Q: What does TASK give for SnGeSeTe (Pmn2₁)?
A: The harmonic mean of the directional hole effective masses is 0.285 mₑ.

Task: estimate the PET-OMAD-S (machine-learned potential) result for SnSi₇ (R3).
Answer: C44 47.78 GPa, Poisson's ratio (Hill) 0.245, H_V (empirical estimate) 6.539 GPa, longitudinal sound velocity v_l (polycrystalline) 6.120 km/s, aggregate shear-wave velocity V_S 3.559 km/s and Debye temperature (elastic) 439.5 K

Task: estimate the PET-MAD-S 1.6 (machine-learned potential) result for ilmenite-type NaNbO3 (R-3).
Answer: atomic volume 13 Å³/atom
Experimentally, it has a volume of 12.83 Å³/atom (diffraction).

Task: estimate the HSE result for HfOTe (P4/nmm).
Answer: theoretical E_g 1.6 eV

Q: What does r²SCAN give for Ge₂Si (Imm2)?
A: The softest optical mode frequency at q = 0 (negative if unstable) is 94.87 cm-1, the average lattice thermal conductivity at 300 K is 58.09 W/m-K and the average lattice thermal conductivity of the isotopically pure crystal at 300 K is 69.38 W/m-K.

Q: What does r2SCAN+D3(BJ) give for Mg₄HgS₂Se₃ (R3m)?
A: The theoretical E_g is 1.2 eV.

Task: estimate the GGA-PBEsol result for In2AlAsSb2 (P3m1) (+2% biaxial strain in the (0001) plane, other dimensions held).
Answer: E_strain 8.540 meV/atom and average in-plane normal stress (+ tensile, − compressive) 2.142 GPa

Q: What does GGA-PBEsol give for Nb2Mo3 (R-3m) (at 6 GPa)?
A: The softest optical mode frequency at q = 0 (negative if unstable) is 205.6 cm-1.